First-principles data

1. Ca₂Cu₃ (space group Cmcm): DFT-r2SCAN density 4.27 g/cm³, energy above competing phases 27 meV/atom, cohesive energy 3.26 eV/atom, states at Fermi level 0.46 per eV per atom
2. Mg₂PdCu₃ (space group R3̄m): DFT-r2SCAN shear modulus 49 GPa, Young's modulus 128 GPa
3. Mg16ZrTi7O32 (space group C2), (001) surface: DFT-r2SCAN (remark: may be polar) surface energy 2.03 J/m2
4. Y₄HfN₅ (space group I4/m), S interstitial (Sᵢ): DFT-r2SCAN (remark: with one N atom pushed out of its site, with the framework broken) binding energy of one added S atom -3.67 eV
5. InAlO₂ (space group R3̄m), interstitial O (Oᵢ): DFT-r2SCAN binding energy of one added O atom 0.43 eV, volume that one added O atom takes up 10.6 Å³, change of the cell's net moment with one O atom added 0.00 μB
6. Zr₂C (space group P3̄m1): DFT-r2SCAN formation energy -0.70 eV/atom
7. betaII-Li₃VO₄: r2SCAN+rVV10 calculated band gap 4.44 eV [experiment: optical gap 3.87 eV (single crystal, UV-visible transmission edge)]
8. tetragonal SrHfO3 (space group I4/mcm), (001) surface: DFT-r2SCAN surface energy 1.34 J/m2
9. Na15Ba12RhAs16 (space group Cm): r2SCANh calculated band gap 0.38 eV
10. Ca₂Pd₅Au₁₂ (space group R3̄m): DFT-r2SCAN volume 18.7 Å³/atom
11. ScRhTe (1 1 0) surface (space group F4̄3m): r2SCAN+rVV10 semilocal electron affinity 2.80 eV, semilocal ionisation energy 3.66 eV
12. cryolite-type Na3CuF6 (space group P21/c), (10-2) surface: r2SCAN+U+rVV10 ionization potential 7.52 eV
13. Fe3Pt2 (space group I4/mmm): DFT-r2SCAN density 13.58 g/cm³, energy above competing phases 26 meV/atom, cohesive energy 5.33 eV/atom, states at Fermi level 0.55 per eV per atom
14. Y₂AuGe (0 1 0) surface (space group Amm2): the study of adsorption in HSE06+D4 (starting from r2SCAN's structures) adsorption energy of O by HSE06+D4 -3.191 eV
15. Ca3Cu2Zn3 (space group Cmcm): DFT-r2SCAN volume 21.0 Å³/atom
16. NaSbO₂ (space group C2/c): DFT-HSE06 calculated band gap 2.33 eV
17. CaScPd₂ (1 1 1) surface (space group P4/mmm): DFT-r2SCAN work function 3.08 eV
18. Ba2Pd12Ge7 (space group P-6): DFT-r2SCAN density 9.25 g/cm³, energy above competing phases 46 meV/atom, cohesive energy 4.41 eV/atom, states at Fermi level 0.50 per eV per atom
19. K4UO5 (space group P-1), neutral O vacancy, O-rich: DFT-r2SCAN formation energy 4.79 eV
20. Ag8Zn16InGa7S32 (space group I-42m): r2SCANh magnetic moment 0.00 μB/atom
21. Zn3Ta2O8 (space group C2/c), gap: HSE06: the Bethe-Salpeter equation (on r2SCAN's bands, from HSE06's gap) photon energy of the first bright exciton (counted from HSE06's gap) 4.66 eV
22. Mg4Ta6O19 (space group I23): DFT-HSE06 calculated band gap 4.53 eV
23. Ba₃V₂O₈ (space group R3̄m): DFT-HSE06 calculated band gap 5.40 eV [experiment: optical gap 4.0 eV (rhombohedral, fundamental absorption boundary, optical absorption)]
24. Pu₂Si₃ (space group Cmcm): DFT-r2SCAN volume 20.2 Å³/atom